Calculated properties

According to rev-vdW-DF2, galena (PbS) [Fm3̄m, no. 225] has a net moment of 0.00 μB per atom.
According to DFT-r2SCAN, Zn8Sc6Ti6N9 [P-3] has a net moment of 0.07 μB per atom.
At the DFT-r2SCAN level, CaY(BO3)(CO3) [P2/c] shows a net moment of 0.00 μB per atom.
According to r²SCAN+rVV10, Ru₃Ga₂Sb₅ [I4/mmm, no. 139] has a net moment of 0.00 μB per atom.
At the r²SCAN+rVV10 level, Th5Au2Bi [I4/mcm] shows a net moment of 0.08 μB per atom.
At the DFT-r2SCAN level, Sc₁₅Co₁₆Ni₁₇ [F4̄3m, no. 216] shows a net moment of 0.45 μB per atom.
At the r²SCAN+rVV10 level, LaSnAsO [P3̄m1, no. 164] shows a net moment of 0.00 μB per atom.
At the DFT-r2SCAN level, MgSiP₂ [P4̄m2, no. 115] shows a net moment of 0.00 μB per atom.
At the vdW-DF3-opt2 level, CaSb₂Br₂ [R3̄m, no. 166] shows a net moment of 0.00 μB per atom.
At the DFT-r2SCAN level, Li₅AlF₈ [Pmc2₁, no. 26] shows a net moment of 0.00 μB per atom.
According to DFT-r2SCAN, HfNi₃ [I4/mmm, no. 139] has a net moment of 0.00 μB per atom.
At the r²SCAN+rVV10 level, Mg4CdS5 [P63/mmc] shows a net moment of 0.00 μB per atom.
According to DFT-PBEsol, Ni₁₀In₂Pb₃Sn₄Ge₁₀ [Amm2, no. 38] has a net moment of 0.00 μB per atom.
According to rev-vdW-DF2, Ta₇PdSe [P4/nmm, no. 129] has a net moment of 0.00 μB per atom.
According to DFT-r2SCAN, In17Mo2TcSbO36 [P1] (remark: the magnetic order is undecided) has a net moment of 0.05 μB per atom.
At the DFT-r2SCAN level, Ca₂SnGe₃O₉ [P1̄, no. 2] shows a net moment of 0.00 μB per atom.
According to DFT-r2SCAN, Rh₂InPb [Fm3̄m, no. 225] has a net moment of 0.17 μB per atom.
According to DFT-r2SCAN, ZrMoC2 [R-3m] has a net moment of 0.00 μB per atom.
At the DFT-PBEsol level, BaGaAlO₄ [P6₃, no. 173] shows a net moment of 0.00 μB per atom.
According to r²SCAN+U, Ba2MgMoO6 [Fm-3m] has a net moment of 0.00 μB per atom.
At the DFT-r2SCAN level, Sc₃TiTa₄C₈ [C2/m, no. 12] shows a net moment of 0.00 μB per atom.
At the DFT-r2SCAN level, CuPtO2 [Pmmm] shows a net moment of 0.00 μB per atom.
At the DFT-r2SCAN level, cubic perovskite BaNbO3 [Pm-3m] shows a net moment of 0.00 μB per atom.
At the DFT-r2SCAN level, Nb₉Ga₄C₈ [R3̄m, no. 166] shows a net moment of 0.00 μB per atom.
At the DFT-r2SCAN level, HoPt [Pnma, no. 62] (remark: 4f moments left out) shows a net moment of 0.00 μB per atom.
According to r²SCANh, Sr₂₃AgW₇ReO₄₈ [P1̄, no. 2] has a net moment of 0.00 μB per atom.
At the DFT-r2SCAN level, Zr₄MoRuC₂N₂ [Pmma, no. 51] shows a net moment of 0.00 μB per atom.
At the r²SCAN+rVV10 level, BaTa₃Se₆ [P6̄2m, no. 189] shows a net moment of 0.00 μB per atom.
At the DFT-r2SCAN level, TlBiGe₂O₆ [P1̄, no. 2] shows a net moment of 0.00 μB per atom.
According to r²SCAN+U, triple perovskite Ba₃CoTa₂O₉ (remark: the magnetic order is undecided) has a net moment of 0.00 μB per atom. Measurements on it find a saturation moment per atom of 0.1033 μB (hexagonal (trigonal) triple perovskite, powder, 2.1 K, magnetisation isotherm).
According to HSE06+D3, MgCd2ZnTe4 [I-4] has a net moment of 0.00 μB per atom.
At the DFT-HSE06 level, Tl2WO6 [P-1] shows a net moment of 0.00 μB per atom.